First-principles data

formula, symmetry, case, method, remark, result, experiment
HfSnS₄, #156, "P_S (site 3 of 4), 6.25% P-doped", PBE+D3(BJ), -, lattice parameter a 3.626 Å; lattice parameter c 11.68 Å; average of the 3 shortest interatomic distances from the doping site 2.619 Å; relative variation of the volume per atom -0.275 %, -
D019 Fe₃Ga (0001) surface, -, 6.2 Å thick film, DFT (PBEsol), -, calculated band-gap energy 0.00 eV, -
Ga₃AsSb₂, #156, -, LAK, -, density of states within about 0.4 eV of the Fermi energy 0.024 states/eV per atom, -
WSSe, P-3m1, "sheet, 2 layers", DFT-LDA, doubtful, m_e* 0.59 m0, -
anatase TiO₂ (110) surface, #141, 5.3 Å thick film, DFT (PBEsol), -, electron affinity (EA) 4.37 eV, "TiO2 (anatase, I41/amd): electron affinity = 3.9 eV"
Sn2SSeTe2, P3m1, "Sb substituting for Te (site 2 of 2), 1 in 8", PET-MAD-S 1.6 (machine-learned potential), doubtful: it includes the strain energy of another functional's geometry, substitution energy E_sub 0.80 eV, -
Ta2O5, P2/m, "N substituting for O (site 1 of 3), 1 in 20", DFT (PBE), -, total spin magnetic moment of the cell 1 μB; largest local magnetic moment (spin contribution) 0.505 μB, -
RuCuAl4, P4/mmm, -, SevenNet-0 (machine-learned potential), -, elastic stiffness constant C44 25.45 GPa, -
LaRhGe3, I4mm, "(100) surface, 4.4 Å film", r2SCAN meta-GGA, -, mean distance to the closest neighbouring atom 2.610 Å; film thickness (nucleus to nucleus) 2.622 Å; shortest interatomic contact 2.448 Å, -
NaAgClBr (11-20) surface, #160, 6.2 Å thick film, PET-OMat-S (machine-learned potential), -, specific surface energy 0.19 J/m², -
ZnLa2TiO6, R-3, "neutral O vacancy, 30-atom cell", DFT-LDA, -, calculated largest gap near E_F 1.290 eV; calculated highest occupied to lowest unoccupied eigenvalue gap 1.290 eV, "undoped ZnLa2TiO6 (P21/c): band gap = 3.9 eV (powder, diffuse reflectance)"
Li₂LuBiS₄, #12, -, DFT (PBEsol), -, hole effective mass (harmonic mean over directions) 0.807 m0; VRH shear modulus G 31.08 GPa; E_VRH 77.48 GPa; isotropic Poisson ratio (VRH) 0.247; polycrystalline longitudinal sound velocity 4.102 km/s, -
GaAl, -, "(10-10)-cut slab, ~8 Å thick ({211} of the parent cubic lattice), outermost Al replaced by Sn", DFT (PBE), -, workfunction 3.99 eV, -
ScN, #139, -1% biaxial strain in the (001) plane, DFT (PBEsol), -, lattice parameter a 3.126 Å; lattice parameter c 4.499 Å, -
Ge₂PBr, -, "I_Br in a sheet, site fraction 1/8", DFT (PBEsol), -, substitution energy E_sub 0.32 eV, -
AuSb₂ (001) surface, #205, 6.8 Å thick film, revPBE, doubtful: it includes the strain energy of another functional's geometry, specific surface energy 0.44 J/m², -
SiGe, #38, "Co_Si (next to 4 Ge), in-plane biaxial strain of -1.2%, (100) orientation (pseudocubic {110}), 1-in-16 substitution", DFT-LDA, "doubtful: the moment doesn't fit the electron count, so bands are partly filled on this k-mesh", total spin magnetic moment of the cell 0.613 μB; largest local magnetic moment (spin contribution) 0.453 μB, -
Ti2SSe3, P3m1, "Te substituting for Se (site 2 of 3), 1 in 12", r²SCAN+D3(BJ), -, density of states within about 0.4 eV of the Fermi energy 0.235 states/eV per atom, -
MnBi₂Te₄, #166, -, DFT-LDA, -, average volume per atom 30.2 Å^3/atom, volume = 31.69 Å³/atom (diffraction)
HfSe2, P63/mmc, "sheet, 3 layers", DFT-LDA, -, calculated minimum direct energy gap 0.832 eV, "bulk HfSe2 (1T, P-3m1): smallest direct gap = 2.02 eV (reflectivity)"
hexagonal GdCl₃ (0001) surface, -, 4.1 Å thick film, DFT (PBE), -, mean distance to the closest neighbouring atom 2.738 Å; film thickness (nucleus to nucleus) 2.995 Å; shortest interatomic contact 2.738 Å, -
anatase-type ZrO₂, -, "La_Zr, site fraction 1/18", r2SCAN meta-GGA, -, total spin magnetic moment of the cell 1 μB; largest local magnetic moment (spin contribution) 0.119 μB, -
Co2NiAl3, P-3m1, -, DFT (PBE), doubtful, direction-averaged ω_p 5.107 eV; c-axis Drude plasma frequency 5.150 eV, -
MgTe, -, "(10-10)-cut slab, approximately 12 Å thick", DFT (PBE), -, electron affinity (EA) 3.40 eV, -
Ag (001) surface, -, 6.1 Å thick film, r2SCAN meta-GGA, -, specific surface energy 1.03 J/m², Ag (Fm-3m): mean surface energy = 1.14 J/m² (crystal-vapor)
GaAl5, C2/m, "(100) surface, 12.0 Å film", DFT (PBEsol), "doubtful: the k-mesh, or the interpolation on it, may be too coarse", specific surface energy 1.05 J/m², -
Nb₂CO₂Se (100) surface, #4, 10.9 Å thick film, DFT (PBEsol), -, VBM depth below vacuum 6.45 eV, -
Ag₂Zn, #139, "Li_Zn, site fraction 1/9", DFT (PBE), -, substitution energy E_sub -0.53 eV, -
B27 TiSi (010) surface, -, 9.1 Å thick film, DFT (PBEsol), doubtful: it includes the strain energy of another functional's geometry, specific surface energy 2.16 J/m², -
Ga7Te10, R32, "neutral Ga vacancy (site 1 of 3), 34-atom cell, Te-rich", PET-OMat-S (machine-learned potential), -, formation enthalpy 0.99 eV, -
InSb (110) surface, -, 4.7 Å thick film, DFT (PBE), -, VBM depth below vacuum 4.80 eV, "ionisation energy = 4.84 eV (single crystal, (110) face, 1x1 surface)"
Co₃GaSnS₂, #166, -, DFT (PBEsol), -, lattice parameter a 5.198 Å; lattice parameter c 12.76 Å, -